When Ba$_{2}$Rh (space group P$\bar{3}$m1) (with the lattice vectors of Ba$_{2}$Au) is calculated with r2SCAN, the electronic density of states near the Fermi level (within about 0.2 eV) is 0.757 states/eV per atom, the avg. Fermi velocity v$_{F}$ is 3.898 10⁵ m/s, the orientationally averaged unscreened plasma frequency is 2.618 eV, the ω$_{p}$ (basal plane) is 2.568 eV, the free-carrier plasma energy in the c direction is 2.715 eV and the ⟨ρλ⟩ (orientational average) is 29.74 10⁻¹⁶ Ω m². When ordered LaAl$_{0.25}$Ga$_{0.75}$ (space group Cm) ((001)-plane biaxial strain: -2%) is calculated with PBEsol, the average volume per atom is 26.2 A^3/atom. When Bi₄Cl₄OSSe₂ (space group Cm) (under uniaxial strain of +3% in the [001] direction) is calculated with PET-OMat-S+D3(BJ) (machine-learned potential) (remark: doubtful: it relaxed to a cell whose proportions differ from the given one's by over 8%), the average volume per atom is 26.8 A^3/atom. We ran r2SCAN on Li$_{2}$YLuSeS$_{3}$ (space group Pm) and found that its m$_{h}$* (harmonic average over directions) is 0.911 mₑ. We ran optB86b-vdW on Cr3Si-type Mo$_{3}$Pt and found that its average volume per atom is 15.5 A^3/atom. Measurements on it find a volume of 15.50 Å³/atom (diffraction). When Mg$_{4}$Te$_{7}$O (space group R3) is calculated with PET-OMAD-S (machine-learned potential), the frequency of the highest optical mode at Γ in the computed cell is 406.2 1/cm. We ran PBEsol on ordered Cd$_{0.75}$Hg$_{0.25}$Se$_{0.5}$Te$_{0.5}$ (space group P3m1) and found that its lowest q = 0 optical phonon frequency ν$_{opt}$ (minus sign if imaginary) is 19.81 1/cm, its mean κ$_{lat}$ (T = 300 K) is 1.584 W/m·K, its lattice thermal conductivity perpendicular to the c axis at 300 K is 1.688 W/m·K, its lattice thermal conductivity in the c direction at 300 K is 1.374 W/m·K and its average κ$_{L}$ at 300 K (isotopically pure) is 1.596 W/m·K. When L12 Fe$_{3}$Ga (space group Pm$\bar{3}$m) ((001)-plane biaxial strain: -2%) is calculated with r2SCAN, the electronic density of states near the Fermi level (within about 0.2 eV) is 0.404 states/eV per atom, the avg. Fermi velocity v$_{F}$ is 3.572 10⁵ m/s, the spin polarization near the Fermi level is -42.01 %, the maximum local spin moment is 2.601 μ_B, the strain energy E$_{s}$ is 4.425 meV atom⁻¹ and the average of the two in-plane principal stresses (tension taken as positive) is -3.137 GPa. In experiments on unstrained Fe3Ga (Fm-3m), the ordered moment is 1.5 μB (for Fe, 298 K, site A). We ran r²SCAN+D3(BJ) on Ag$_{2}$LiAsSe$_{4}$ (space group I$\bar{4}$) (remark: doubtful) and found that its effective mass of electrons is 0.16 mₑ. When Ag$_{3}$VS$_{2}$Se$_{2}$ (space group Cmm2) is calculated with r2SCAN (remark: doubtful), the ε$_{∞}$ (isotropic average) is 5.667 and the static refractive index n(0) averaged over directions is 2.381. When magnesium gallium selenide (MgGa$_{2}$Se$_{4}$) (space group Fd$\bar{3}$m) (with the lattice vectors of MgSc$_{2}$Se$_{4}$) is calculated with PBEsol, the calculated VBM–CBM gap is 0.41 eV. When unstrained MgGa2Se4 (defect chalcopyrite-like, tetragonal, I-4) is measured, the band gap is 2.96 eV (powder, 300 K, UV-Vis-NIR diffuse reflectance). When SrAu$_{2}$SiSSe$_{3}$ (space group P1) is calculated with OFR2, the effective mass of electrons is 0.28 mₑ. When InGa3As4 (space group I-42m) (at 1.5 GPa) is calculated with HSE06, the lowest q = 0 optical phonon frequency ν$_{opt}$ (minus sign if imaginary) is 70.51 1/cm. We ran HSE06 on ordered Mg$_{0.25}$Zn$_{0.75}$Se$_{0.75}$Te$_{0.25}$ (space group Pmm2) and found that its calculated VBM–CBM gap is 2.26 eV. We ran r2SCAN on ScRhPtIn (space group I$\bar{4}$m2) and found that its in-plane ρλ product is 48.76 10⁻¹⁶ Ω m² and its c-axis resistivity scaling figure of merit (ρ$_{0λ}$) is 6.514 10⁻¹⁶ Ω m². We ran WC on TaNiAl (space group P$\bar{6}$m2) (with the lattice vectors of TaNiGa) and found that its magnetic moment per atom is 0.00 Bohr magnetons per atom. We ran r2SCAN on CsInCl$_{2}$ (space group R$\bar{3}$m) and found that its ΔE$_{f}$ is -1.56 eV per atom. We ran PBEsol on TaNb$_{2}$Mo$_{5}$ (space group I4/mmm) and found that its second-order elastic constant C$_{33}$ is 436.2 GPa, its second-order elastic constant C$_{44}$ is 80.90 GPa, its ν (Hill average) is 0.318, its aggregate compressional wave velocity V$_{P}$ is 5.915 km/s, its aggregate shear-wave velocity V$_{S}$ is 3.054 km/s and its elastic-constant Debye temperature T$_{D}$ is 403.4 K. We ran WC on ScBiS$_{2}$ (space group C2/c) and found that its electronic density of states near the Fermi level (within about 0.2 eV) is 0.134 states/eV per atom. We ran mTASK on Ba$_{2}$Lu$_{2}$O$_{5}$ (space group P4/mmm) ((001)-plane biaxial strain: +3%) and found that its calculated min. direct gap is 4.305 eV. When Ba$_{2}$YAu$_{5}$S$_{6}$ (space group C2/m) (with the lattice vectors of Ba$_{2}$YAg$_{5}$S$_{6}$) is calculated with PBEsol, the lowest q = 0 optical phonon frequency ν$_{opt}$ (minus sign if imaginary) is -26.30 1/cm. When MgMoF6 (space group R-3) is calculated with PBEsol, the magnetic moment per atom is 0.25 Bohr magnetons per atom. We ran r2SCAN on BaSrCa2Ni4Si4 (space group I4mm) and found that its calculated VBM–CBM gap is 0.00 eV. When Pd3TeSe5 (space group R3) is calculated with rVV10, the ΔE$_{f}$ is -0.27 eV per atom. When TiPdGe (space group P$\bar{6}$2m) is calculated with r²SCAN+SOC, the electronic density of states near the Fermi level (within about 0.2 eV) is 0.487 states/eV per atom. When Rh$_{2}$In$_{2}$Sn (space group P$\bar{3}$m1) ((0001)-plane biaxial strain: -3%) is calculated with r2SCAN, the calculated VBM–CBM gap is 0.00 eV. When Fe$_{2}$Ga$_{2}$S$_{5}$ (space group P$\bar{3}$m1) (+2.4% [11$\bar{2}$0] uniaxial strain, lateral dimensions fixed) is calculated with HSE06 (remark: not the ground state), the magnetic moment per atom is 0.89 Bohr magnetons per atom. We ran PBEsol on ScTiCo$_{2}$ (space group Cmmm) (remark: doubtful: two programs disagree under PBEsol) and found that its electronic density of states near the Fermi level (within about 0.4 eV) is 0.796 states/eV per atom. When Rh$_{3}$AsP (space group I2$_{1}$2$_{1}$2$_{1}$) ((100)-plane biaxial strain: +2.4%) is calculated with PET-OMat-S (machine-learned potential), the strain energy E$_{s}$ is 14.52 meV atom⁻¹ and the average of the two in-plane principal stresses (tension taken as positive) is 6.246 GPa. When AgBSe$_{2}$ (space group I$\bar{4}$2d) is calculated with r2SCAN, the average volume per atom is 19.1 A^3/atom. We ran r²SCAN+SOC on Hf2W (space group I4/mmm) and found that its ΔE$_{f}$ is 0.16 eV per atom. When hawleyite (cadmium sulfide) (+0.5% [001] uniaxial strain) is calculated with PET-OMat-S (machine-learned potential), the strain energy E$_{s}$ is 0.079 meV atom⁻¹ and the uniaxial stress (+ tensile, − compressive) is 0.174 GPa.